DFT results

At the GGA-PBEsol level, RbRhO₂ in R3̄m, rhombohedral shows a volume per atom of 13 Å3/atom. At the GGA-PBEsol level, Li₂AgAuTiS₄ in I222, orthorhombic shows a harmonic mean of the directional hole effective masses of 0.663 m_e, a Voigt–Reuss–Hill shear modulus of 16.90 GPa, a modulus of elasticity (Hill average) of 43.85 GPa, a highest Γ-point phonon frequency of the simulation cell of 414.3 cm^-1, a ν (Hill average) of 0.297 and a longitudinal sound velocity v_l (polycrystalline) of 3.589 km s⁻¹. According to PET-OMAD-S (machine-learned potential), CuGaC4P2N2 in Cmm2 has a highest Γ-point phonon frequency of the simulation cell of 2240 cm^-1. According to GGA-PBEsol, KSrRhF₆ in P312, trigonal has a B_0 of 55 GPa. At the HSE level, Lu₃Zr in Pm3̄m, cubic shows a volume per atom of 28 Å3/atom. At the r²SCAN level, Ba₂MnZn₂Sb₂O₂ in I4/mmm, tetragonal shows a mean density of states in a window of roughly ±0.2 eV centred on E_F of 0.045 states/eV per atom, an electron spin polarization in an energy window around E_F of 54.64 % and a largest atomic spin magnetic moment of 4.270 μ_B. According to PET-OMat-S (machine-learned potential), ScHfZr₃ in Cm, monoclinic (biaxially strained by +1.6% in the (001) plane) (remark: without LO-TO splitting) has a highest optical phonon frequency at Γ of 179 cm^-1. At the HSE level, ZrO₂ (zirconium oxide) in Pnma, orthorhombic shows a calculated direct band gap of 5.822 eV. When ZrO2 (monoclinic, P21/c) is measured, the smallest direct gap is 5.3 eV (electron energy loss spectroscopy). At the r²SCAN level, Cd₃STe₂ in Imm2, orthorhombic shows a volume per atom of 32 Å3/atom. At the PBEsol+D3(BJ)-ATM level, vacancy-ordered double perovskite Cs2SnBr6 in Fm-3m (remark: doubtful) shows a static relative permittivity of 7. According to TPSS, PdAuIn₂ in P3̄m1, trigonal (remark: doubtful: it includes the strain energy of another functional's geometry) has a formation energy from the elements of -0.3 eV/atom. At the GGA-PBEsol level, V₂Ir₃Sn in P4/mmm, tetragonal shows a formation energy from the elements of -0.3 eV/atom. According to HSE, ilmenite sodium metaniobate (biaxially strained by +1% in the (0001) plane) has a calculated band gap of 5.6 eV. Experiment gives unstrained NaNbO3 (Pbcm) a band gap of 3.26 eV. According to GGA-PBEsol, Zr₄MgSiC₂ in P6̄m2, hexagonal has a mean density of states in a window of roughly ±0.2 eV centred on E_F of 0.591 states/eV per atom. According to GGA-PBEsol, BaCoAsO₆ in P312, trigonal (lattice parameters set to BaRhAsO₆ values) has a lowest zone-center optical phonon frequency (negative if imaginary) of 81.91 cm^-1. According to GW (G₀W₀@r²SCAN), AgC₂N₃ (silver(I) dicyanamide) in Cmcm, orthorhombic has a calculated band gap of 4.5 eV. According to r²SCAN, TaO (tantalum(II) oxide) in P4/nmm, tetragonal has a mean density of states in a window of roughly ±0.2 eV centred on E_F of 0.613 states/eV per atom and a Fermi-surface average of v_F of 4.146 10⁵ m/s. At the SevenNet-l3i5 (machine-learned potential) level, La₃LuLi₄O₄ in I4mm, tetragonal (lattice parameters set to La₃LuAg₄O₄ values) shows a lowest zone-center optical phonon frequency (negative if imaginary) of -26.88 cm^-1. At the r²SCAN level, SrCO₃ (strontium carbonate) in R3m, rhombohedral (+2% axial strain along [11̄00] at fixed cross-section) shows a lowest zone-center optical phonon frequency (negative if imaginary) of 122.9 cm^-1, an average electronic part of the relative permittivity of 2.697 and a long-wavelength refractive index n_∞ averaged over polarisation directions of 1.642. Experiment gives unstrained SrCO3 (aragonite type, Pnma) a refractive index of 1.62 (average over the principal directions). According to SOGGA11, Ga₃Al₂As₄Sb in Imm2, orthorhombic has a calculated band gap of 0.5 eV. At the MACE-MPA-0 (machine-learned potential) level, Cu₂AgZn in P4/mmm, tetragonal (lattice parameters set to Pd₂AgZn values) shows a lowest zone-center optical phonon frequency (negative if imaginary) of 75.27 cm^-1. According to GGA-PBEsol, Ga4SnAs2Se in I-42m has a volume per atom of 25 Å3/atom. According to r²SCAN, WZrTa₂Ge₂ in I4mm, tetragonal (lattice parameters set to HfZrTa₂Ge₂ values) has a mean nearest-neighbor separation of 2.742 Å and a ⟨d_NN⟩ (W site, 5-fold coordination) of 2.789 Å. According to vdW-DF-cx+SOC, TiNbS₃Se in Cm, monoclinic has a mean density of states in a window of roughly ±0.2 eV centred on E_F of 0.469 states/eV per atom. At the r²SCAN level, Ag₂AlBSe₄ in I4̄, tetragonal shows a B_0 of 69 GPa. According to GGA-PBEsol, CdSc₂S₄ in P4̄2m, tetragonal has a volume per atom of 25 Å3/atom. According to DD-PBE0+SOC, Pb₃SeTe₂ in Immm, orthorhombic (lattice parameters set to Ba₃SeTe₂ values) has a calculated direct band gap of 0.389 eV. According to AM05, InBr₂I in P6₃/mmc, hexagonal has a CBM effective mass of 0.73 m_e. At the optB88-vdW level, Y₂GeSi₂ in Immm, orthorhombic shows a mean density of states in a window of roughly ±0.2 eV centred on E_F of 0.314 states/eV per atom. According to SOGGA, Sr₂TiSnO₆ in I4/m, tetragonal has a calculated direct band gap of 3.111 eV. At the PBEsol+DMFT level, CsCl-type RhZn (lattice parameters set to RhAl values) shows a max. long-lived d moment (PM state) of 0.073 μ_B, a max. d-shell μ_inst of 1.077 μ_B and a ratio of the quasiparticle effective mass to the band mass of 1.173. At the HSE level, Zr₆MnIn₂ in P6̄2m, hexagonal shows a formation energy from the elements of 0.0 eV/atom.